First-principles data

| compound | symmetry | system | functional | calculated Eg^dir [eV] | observed |
|---|---|---|---|---|---|
| SnGeSe2 | Pmc2_1 | +1.5% equibiaxial strain in (001) | HSE06@PBE | 1.203 | - |
| GaB2N2P | P3m1 | pressure: 8 GPa | GGA-PBE | 0.839 | - |
| TiSiO4 | F-43m | - | GGA-PBE | 4.213 | - |
| Ga3AlO6 | R3 | +2.4% [1-100] uniaxial strain | HSE06@PBE | 5.030 | Al0.5Ga1.5O3 (alloy, monoclinic beta, C2/m): band gap 5.15 eV (film, XPS energy loss onset) |
| cubic CaF2 | - | -0.5% equibiaxial strain in (111) | r²SCAN | 8.318 | unstrained CaF2 (Fm-3m): smallest direct gap 12.1 eV (far-UV reflectance) |
| SnBiSbS4 | R3m | - | rSCAN | 0.707 | - |
| SrCaSi | Pnma | -1% equibiaxial strain in (001) | vdW-DF2 | 0.403 | - |
| BaCd2P2 | P-3m1 | -1.6% biaxial strain in the (0001) plane | HSE06@PBE | 1.400 | unstrained BaCd2P2 (P-3m1): band gap 1.46 eV (powder, photoluminescence) |
| K3SbS4 | Cmc21 | - | HSE06@PBE | 3.217 | - |
| Zr2Sn2TeS3Se4 | - | two-dimensional crystal | rSCAN | 0.371 | - |
| In3GaAl2N6 | Cm | - | r²SCAN | 1.303 | - |
| HfSiC2 | R3m | -1% equibiaxial strain in (0001) | HSE06@PBE | 2.073 | - |